Calculated properties

Q: What does DFT-LDA give for ZrIrPtNi in Pmmm?
A: The average DOS within approximately ±0.2 eV of the Fermi level is 0.777 states/eV per atom, the mean Fermi speed is 3.014 10⁵ m/s and the max. atomic spin moment m$_s$ is 0.000 μB.

Q: What does r2SCAN+rVV10+SOC give for Al4Pt2GaSi in P-6m2?
A: The enthalpy of formation is -0.3 eV atom⁻¹.

Task: estimate the r2SCAN meta-GGA result for LaSc5Al4 in P4/mmm.
Answer: cell volume per atom 22 Å³/atom

Q: What does DFT (PBEsol) give for BaRhAs2 in R-3m?
A: The enthalpy of formation is -0.8 eV atom⁻¹.

Task: estimate the PET-OMAD-S (machine-learned potential) result for Zn2PbSiN4 in Pm.
Answer: bulk modulus B$_0$ 131 GPa

Task: estimate the r2SCAN meta-GGA result for Ti$_3$Mo$_2$WB$_6$ in No. 5.
Answer: cell volume per atom 10 Å³/atom

Q: What does HSE06 hybrid DFT give for ordered In$_{0.75}$Ga$_{0.25}$P in No. 156?
A: The enthalpy of formation is -0.3 eV atom⁻¹.

Q: What does DFT-LDA give for 1T-PtS$_2$ (+1.5% biaxial strain parallel to (10$\bar{1}$0))?
A: The cell volume per atom is 17 Å³/atom.
In experiments on unstrained PtS2 (P-3m1), the volume is 18.26 Å³/atom (diffraction).

Q: What does PET-OMat-S (machine-learned potential) give for CuIn$_3$P$_2$S$_2$ in No. 115?
A: The enthalpy of formation is -0.4 eV atom⁻¹.

Task: estimate the rVV10 result for ordered AuIn$_{0.5}$Ga$_{0.5}$Te$_2$ in No. 1 (remark: doubtful: the cell and its end members may not have kept one structure).
Answer: formation energy referenced to the P1 phases of AuGaTe$_2$ and AuInTe$_2$ -10.79 meV per atom

Q: What does r2SCAN meta-GGA give for La3AlO in Pm-3m (+2.25% shear strain between [110] and [001])?
A: The average DOS within approximately ±0.2 eV of the Fermi level is 0.594 states/eV per atom, the E$_{strained}$ − E$_{unstrained}$ is 1.325 meV per atom and the tangential stress is 0.781 GPa.

Task: estimate the BEEF-vdW result for ordered Hg$_{0.25}$Cd$_{0.75}$O in No. 47 (+3% axial strain along [010] at fixed cross-section) (remark: without LO-TO splitting).
Answer: ω$_{max}$(Γ) 365 cm-1

Task: estimate the DFT (PBEsol) result for Sn4Ge2Si3C3 in P1 (remark: doubtful: it relaxed to a cell whose proportions differ from the given one's by over 8%).
Answer: bulk modulus B$_0$ 84 GPa

Task: estimate the DFT (PBEsol) result for Cs2SrCaBr6 in Fm-3m.
Answer: wavenumber of the lowest-lying optical phonon at the Brillouin zone centre (negative if imaginary) -30.53 cm-1, mean high-frequency relative permittivity 3.014, zero-frequency electronic refractive index (directional average) 1.736 and n$_e$ − n$_o$ 0.000

Task: estimate the LDA (VWN) result for TiRh$_2$ in No. 65 (+1% biaxial strain parallel to (001)).
Answer: average DOS within approximately ±0.2 eV of the Fermi level 0.712 states/eV per atom

Task: estimate the optB88-vdW result for Mg$_2$SiSe$_4$ in No. 227 (remark: doubtful: the gap is so narrow that the bands may be crossed or inverted).
Answer: calculated lowest direct band-gap energy E$_{dir}$ 0.041 eV

Q: What does HSE06 hybrid DFT give for La5YAu4Ag2 in I4mm?
A: The cell volume per atom is 27 Å³/atom.

Task: estimate the r2SCAN+D3(BJ)-ATM result for Ba2ScAuO4 in P4/mmm (on the lattice of Ba2ScAgO4).
Answer: calculated energy band gap 2.2 eV

Task: estimate the PET-MAD-S 1.6 (machine-learned potential) result for MoSbAs in No. 12.
Answer: cell volume per atom 20 Å³/atom

Q: What does HSE06 hybrid DFT give for ordered BaMg$_{0.5}$Cd$_{0.5}$ZnAu$_2$ in No. 21?
A: The enthalpy of formation is -0.5 eV atom⁻¹.

Task: estimate the DFT (PBEsol) result for Sc$_2$Cd in No. 194.
Answer: second-order elastic constant C$_{33}$ 129.4 GPa, second-order elastic constant C$_{44}$ 41.85 GPa, Poisson's ratio (Voigt–Reuss–Hill average) 0.272, longitudinal sound velocity v$_l$ (polycrystalline) 4.858 km s⁻¹, transverse wave speed c$_T$ in a polycrystalline solid 2.720 km s⁻¹ and θ$_D$ from elastic constants 321.6 K

Task: estimate the MACE-MPA-0 (machine-learned potential) result for ordered MgSi$_{1.5}$Ge$_{0.5}$O$_5$ in No. 2.
Answer: bulk modulus B$_0$ 161 GPa

Task: estimate the MS0 result for CuGeP$_2$ in No. 122.
Answer: calculated energy band gap 0.0 eV

Q: What does optB88-vdW give for AuPt$_2$Sn in No. 123?
A: The enthalpy of formation is -0.2 eV atom⁻¹.

Q: What does AM05 give for ZrTi$_2$MoGe$_2$ in No. 99?
A: The average DOS within approximately ±0.2 eV of the Fermi level is 0.635 states/eV per atom.

Q: What does PET-MAD-S 1.6 (machine-learned potential) give for WCu$_2$Ag in No. 123?
A: The second-order elastic constant C$_{44}$ is 96.89 GPa, the Poisson's ratio (Voigt–Reuss–Hill average) is 0.334, the longitudinal sound velocity v$_l$ (polycrystalline) is 4.428 km s⁻¹, the transverse wave speed c$_T$ in a polycrystalline solid is 2.212 km s⁻¹ and the θ$_D$ from elastic constants is 307.2 K.

Q: What does DFT-LDA give for Sc2CuPd in Fm-3m (on the lattice of Sc2PtPd)?
A: The average DOS within approximately ±0.2 eV of the Fermi level is 0.737 states/eV per atom and the mean Fermi speed is 4.784 10⁵ m/s.

Task: estimate the r2SCAN meta-GGA result for CdHgZn$_4$S$_2$Te$_4$ in No. 21.
Answer: cell volume per atom 27 Å³/atom

Task: estimate the DFT-LDA result for CrAl$_2$ in No. 191.
Answer: enthalpy of formation 0.1 eV atom⁻¹

Q: What does DFT (PBEsol) give for CuCd2As2O8 in P-1?
A: The reciprocal of the direction-averaged inverse hole effective mass is 2.839 m_e, the Hill-averaged shear modulus G$_H$ is 22.68 GPa, the isotropic Young's modulus in the Voigt–Reuss–Hill (VRH) scheme is 60.66 GPa, the max. atomic spin moment m$_s$ is 0.615 μB, the Poisson's ratio (Voigt–Reuss–Hill average) is 0.337 and the longitudinal sound velocity v$_l$ (polycrystalline) is 4.176 km s⁻¹.

Q: What does r2SCAN meta-GGA give for La$_2$GeMoO$_8$ in No. 82 (+2.4% biaxial strain parallel to (001)) (remark: without LO-TO splitting)?
A: The ω$_{max}$(Γ) is 889 cm-1.

Q: What does r2SCAN meta-GGA give for AuCd$_2$AlSe$_4$ in No. 121 (fixed AgCd$_2$AlSe$_4$ cell) (remark: without LO-TO splitting)?
A: The ω$_{max}$(Γ) is 340 cm-1.